Simulation summary

r²SCAN+rVV10 gives the (201) surface of α-GeSe (Pnma) a surface energy per unit area of 0.34 J/m².
r²SCAN predicts that Mn$_4$Co$_5$Zn (P4/mmm, #123) has an E$_f$ of -0.07 eV atom⁻¹.
r²SCAN+rVV10 predicts that RbWOBr$_4$ (C2/m, #12) has a volume per atom of 27.3 Å³/atom.
r²SCAN+U gives a neutral Ni-site vacancy (V$_\text{Ni}$) in strontium nickel tungstate (I4/m, #87) a net magnetic moment of the vacancy supercell relative to the pristine supercell of 0.00 μ_B.
r²SCAN+rVV10 gives UIrSi (Pnma) a maximum magnetic moment on an individual atom of 1.86 μ_B, a J$_s$ of 0.00 T, a modulus of the electron spin polarization P(E$_F$) of 0.00 % and an energy change from FM to the most stable non-FM ordering of -59 meV per magnetic atom.
r²SCAN predicts that A15 Mo$_3$Ga (Pm$\bar{3}$n, #223) has a volume per atom of 15.1 Å³/atom. Experimentally, it has a volume of 15.06 Å³/atom (65 K, diffraction).
r²SCAN with independent particles and HSE06's gap gives Ca$_4$NCl$_5$ (C2/m, #12) (gap: HSE06, wavelength: 589, thickness: 500) a variation of the optical absorption onset with polarisation of 0.15 eV, an absorption coefficient at 589 nm of 0.00 per μm, a photovoltaic efficiency limit for an absorber thickness of 500 nm of 0.1 %, an electronic contribution to the relative permittivity at the independent-particle level of 3.31 and an Abbe number V$_d$ of 25.2.
r²SCAN predicts that Na5P3O10 (C2/c) has a volume per atom of 12.8 Å³/atom. Measurements on Na5P3O10 (C2/c) find a volume of 13.08 Å³/atom (diffraction).
r²SCAN+rVV10 predicts that Ag$_2$HgSiTeSe$_3$ (Cm, #8) has a volume per atom of 26.4 Å³/atom.
DD-RSH-CAM with spin-orbit coupling gives Ti3SnO8 (P2/m) a computed bandgap of 4.31 eV.
r²SCAN predicts that B at an interstitial site (B$_\text{i}$) in Ba$_2$Y$_2$O$_5$ (C2/m, #12) has a lattice volume expansion due to a single boron interstitial of 21.7 Å^3 and a change in total magnetic moment of the cell on adding one B atom of 0.00 μ_B.
r²SCAN+rVV10 predicts that copper germanium telluride (Imm2, #44) has a bulk modulus K of 59 GPa.